r²SCAN+rVV10 gives BiGaZrO5 (I4/mmm) a mean atomic volume of 15 A^3/atom.
r2SCAN meta-GGA predicts that GaV₄O₁₀ (C2/m) has a mean atomic volume of 13 A^3/atom.
r²SCAN+rVV10 gives Ag₂InAs (Pmm2) a mean atomic volume of 23 A^3/atom.
r2SCAN meta-GGA predicts that LaSc₂Ge₃ (P2₁) has a mean atomic volume of 22 A^3/atom.
HSE06 hybrid DFT predicts that Zn₂V₃O₈ (P6₃mc) has a mean atomic volume of 11 A^3/atom.
r²SCAN+U+rVV10 predicts that BiNi₂TiO₆ (P31c) has a mean atomic volume of 11 A^3/atom.
r²SCAN+U predicts that NiSiB2O6 (C2/c) has a mean atomic volume of 8 A^3/atom.
r2SCAN meta-GGA gives Au₂Al (Pnma) a mean atomic volume of 17 A^3/atom.
r²SCAN+U gives NaLaFeTcO₆ (P2₁/m) a mean atomic volume of 12 A^3/atom.
r2SCAN meta-GGA gives Fe₆Rh₂Pt (P3̄m1) a mean atomic volume of 13 A^3/atom.
r²SCAN+rVV10 predicts that NaCdOF (P4/mmm) has a mean atomic volume of 13 A^3/atom.
r2SCAN meta-GGA predicts that Ta₁₅CrC₁₆ (Im3̄m) has a mean atomic volume of 11 A^3/atom.
r²SCAN+rVV10 predicts that CoSi₂Bi (P4/nmm) has a mean atomic volume of 18 A^3/atom.
r2SCAN meta-GGA gives Tc₃MnC (Pm3̄m) a mean atomic volume of 13 A^3/atom.
r²SCAN+rVV10 gives NiRh₂Sb₃ (P2₁/m) (without spin polarization) a mean atomic volume of 18 A^3/atom.
r2SCAN meta-GGA predicts that AlPO4 (P-1) has a mean atomic volume of 13 A^3/atom. Experiment gives AlPO4 (P3121) a volume of 12.86 Å³/atom (diffraction).
r²SCAN+rVV10 gives AuRuF₇ (P1̄) a mean atomic volume of 14 A^3/atom.
HSE06 hybrid DFT predicts that Ge₂SiO₆ (I4̄2d) has a mean atomic volume of 16 A^3/atom.
HSE06 hybrid DFT predicts that Ag2Se (P4/nmm) has a mean atomic volume of 27 A^3/atom. In the lab, Ag2Se (P212121) shows a volume of 19.86 Å³/atom (290 K, diffraction).
r2SCAN meta-GGA gives Mn₃GeC (Pm3̄m) a mean atomic volume of 13 A^3/atom. Measurements on Mn3GeC (I4/mcm) find a volume of 11.68 Å³/atom (diffraction).
r2SCAN meta-GGA gives Ti3Mn3Sn2 (Pn-3m) a mean atomic volume of 17 A^3/atom.
r²SCAN+U gives Mo₂O₃ (molybdenum(III) oxide) (Fddd) a mean atomic volume of 13 A^3/atom.
r2SCAN meta-GGA gives Cs₂AgErBr₆ (Fm3̄m) a mean atomic volume of 35 A^3/atom.
r²SCAN+rVV10 gives IrSb₂O₅ (Pbcn) a mean atomic volume of 14 A^3/atom.